Calculated properties

- Ga1 Re3 in Fm$\bar{3}$m, No. 225: PET-OMat-S (machine-learned potential) volume 15 Å³/atom
- Al2 Ca3 O6 in I4/mmm, No. 139: PBEsol volume 11 Å³/atom; vs experiment: Al2 Ca3 O6 (Pm-3m): volume 13.43 Å³/atom (diffraction)
- ZrSe2I2 in C2/m: HSE06+D3 volume 33 Å³/atom
- Ge1 Ti1 W1 in P$\bar{6}$2m, No. 189: PET-OMAD-S (machine-learned potential) volume 15 Å³/atom
- Mg2 Y1 in Fd$\bar{3}$m, No. 227: PBEsol volume 25 Å³/atom; vs experiment: Mg2 Y1 (P63/mmc): volume 25.47 Å³/atom (diffraction)
- Au2 Nb1 Zr5 in P$\bar{4}$m2, No. 115: PBEsol volume 20 Å³/atom
- diamond-cubic Ge in Fd-3m: LDA volume 22 Å³/atom; vs experiment: volume 22.64 Å³/atom (298 K, diffraction)
- RuRh3 in Cmmm: PBEsol volume 13 Å³/atom
- Al1 F6 Ni1 in C2/m, No. 12: rVV10 volume 11 Å³/atom
- Mg3ZnO4 in C2/m, -0.8% biaxial strain in the (010) plane: PBEsol volume 9 Å³/atom
- GaAl2BP4 in R3m: SCAN+rVV10 volume 18 Å³/atom
- Ga1 K1 S4 Si1 in I$\bar{4}$, No. 82: PBEsol volume 24 Å³/atom
- C1 Ge5 in P$\bar{3}$m1, No. 164: PBEsol volume 19 Å³/atom
- M-type LuTaO4 in C2/c, -0.5% uniaxial strain along [001]: r2SCAN+rVV10 volume 12 Å³/atom; vs experiment: unstrained LuTaO4 (P2/c): volume 11.92 Å³/atom (diffraction)
- Ag1 Cu5 La4 Pt2 in Fmm2, No. 42: r2SCAN volume 22 Å³/atom
- S2 Se1 Te1 Zn4 in I$\bar{4}$2m, No. 121: SevenNet-l3i5 (machine-learned potential) volume 23 Å³/atom
- Co1 Ni1 Zr2 in P2$_1$/m, No. 11, (001) in-plane biaxial strain of -0.5%: MACE-MPA-0 (machine-learned potential) volume 17 Å³/atom
- Be2 Cd1 Hg1 Se4 in I$\bar{4}$, No. 82: PBEsol+SOC volume 22 Å³/atom
- Mo1 Ni5 in Cmmm, No. 65, pressurized to 2 GPa: PBEsol volume 11 Å³/atom
- Hf1 Pd2 Sr1 in P4/mmm, No. 123: r2SCAN volume 22 Å³/atom
- F1 Rb3 Te1 in Pm$\bar{3}$m, No. 221, (001) in-plane biaxial strain of +1%: LDA volume 31 Å³/atom
- ZrS3 in P21/m: HSE06+D3(BJ) volume 20 Å³/atom
- Ba1 La1 Pd2 in P4/mmm, No. 123: WC volume 26 Å³/atom
- rhombohedral NiF$_3$ in R$\bar{3}$c, No. 167: HSE06 volume 11 Å³/atom